Computed values

tetragonal In2WO4 (space group I-42d, tetragonal)
functional: PBE
heat of formation: -1.6 eV per atom

hexagonal LiSc2CoSi2 (space group P-62m, hexagonal)
functional: r2SCAN
remark: the magnetic order is undecided
largest site-resolved magnetic moment: 1.11 Bohr magnetons
net magnetization: 0.00 T
magnitude of the spin polarisation P at the Fermi energy: 0.0 %
energy change from FM to the most stable non-FM ordering: -5 meV per magnetic atom

Mn3Pt2 (space group I4/mmm)
functional: PBE
V/N: 14 Å³ per atom

tetragonal Gd2PdO4 (space group I4/mmm, tetragonal)
functional: r2SCAN
calculated band-gap energy: 0.0 eV

rhombohedral ZnFeScO4 (space group R3m, rhombohedral)
functional: r²SCAN+U+rVV10
net magnetic moment μ: 0.0 μB/atom

Cs2CuAuBr6 (space group I4/mmm)
functional: r²SCAN+rVV10
D_calc: 5.33 g/cm3
ΔE vs. competing phases: -10 meV atom⁻¹
cohesive energy Ec: 2.92 eV per atom

tetragonal BeAuF4 (space group I4/mcm, tetragonal)
functional: r²SCAN+rVV10
heat of formation: -2.1 eV per atom

Zr6Ni16Si7 G-phase
functional: r2SCAN
D_calc: 7.57 g/cm3
ΔE vs. competing phases: -89 meV atom⁻¹
cohesive energy Ec: 5.66 eV per atom
DOS at the Fermi level: 0.57 per eV per atom

MgNi(CN2)2 (space group Pnnm)
functional: r²SCAN+rVV10
D_calc: 3.31 g/cm3
cohesive energy Ec: 5.55 eV per atom

rhombohedral CsRh3PbTe2 (space group R-3m, rhombohedral)
functional: r2SCAN
heat of formation: -0.3 eV per atom

Li6AsF3 (space group P-3)
functional: r2SCAN
calculated band-gap energy: 1.5 eV

Cs2SrCaBr6 (space group Fm-3m)
functional: r²SCAN+rVV10
heat of formation: -2.3 eV per atom

orthorhombic CsTlHgF6 (space group Pmmm, orthorhombic), nonmagnetic calculation
functional: r²SCAN+rVV10
shear modulus: 11.7 GPa
Young's modulus: 30.9 GPa

triclinic BaPd(IO3)4 (space group P1, triclinic)
functional: PBE
calculated direct gap Eg^dir: 1.94 eV
expt.: band gap = 1.97 eV (UV-vis diffuse reflectance)

RbAuTe (space group Pmma)
functional: r²SCAN+rVV10
heat of formation: -0.7 eV per atom

cubic NaTl2GaF6 (space group Fm-3m, cubic)
functional: r2SCAN
net magnetic moment μ: 0.0 μB/atom

Cs2RbAuF6 (space group I4/mmm)
functional: r²SCAN+rVV10
heat of formation: -2.3 eV per atom

rhombohedral TmZnAsS (space group R-3m, rhombohedral)
functional: r2SCAN
heat of formation: -1.3 eV per atom

PbAl2GeO6 (space group R-3)
functional: r²SCAN+rVV10
bulk modulus B0: 64 GPa

hexagonal BaCaCu8 (space group P6/mmm, hexagonal)
functional: r2SCAN
V/N: 19 Å³ per atom

orthorhombic Rh2Te3 (space group Pbcn, orthorhombic)
functional: PBE
bulk modulus B0: 104 GPa

rhombohedral lutetium chromite (space group R3c, rhombohedral)
functional: r²SCAN+U
calculated band-gap energy: 3.1 eV

CaPdPb (space group P-62m)
functional: r2SCAN
shear modulus: 24 GPa
Young's modulus: 65 GPa

triclinic Fe2C2O7 (space group P-1, triclinic)
functional: the learned potential PET-OMATPES, at its own relaxed structure and not DFT's
MLIP-relaxed volume: 12.24 Å³ per atom
ΔEf (MLIP-only relaxation): -1.349 eV per atom
MLIP hull distance at the MLIP-optimized geometry: 35 meV atom⁻¹